Ag6W3O8(TeO3)4 (C2/c): theory against experiment

Volume: calculated: r2SCAN meta-GGA 14.49 Å³/atom | lab: 14.41 Å³/atom (293 K, diffraction)